compound	space group	system	observed	method	remark	electronic dielectric constant
orthorhombic gadolinium scandate	Pnma, #62	on the r2SCAN+D4 structure	-	HSE06	on the structure from r²SCAN+D4	4.21
rock-salt silver chloride	Fm3̄m, #225	on the r2SCAN structure	electronic permittivity 3.97 (low temperature)	r²SCAN with independent particles and G0W0's gap	-	4.12
grossular (Al₂Ca₃O₁₂Si₃)	-	-	-	PBE0	-	2.97
chalcopyrite zinc silicon phosphide	I4̄2d, #122	-	electronic permittivity 9.4 (in the basal plane)	r2SCAN	-	9.38
tetragonal spinel lithium zinc niobate	-	-	-	BLYP	-	4.45
orthorhombic praseodymium scandate	-	-	-	LDA	-	5.00
spinel CdCr2S4	Fd-3m	-	electronic permittivity 6.9 (295 K, far-infrared spectra)	B3LYP	-	7.44
sphalerite zinc telluride	-	on the r2SCAN+rVV10 structure	electronic permittivity 7.28	r²SCAN+rVV10 with independent particles and r²SCAN+rVV10's gap	-	8.10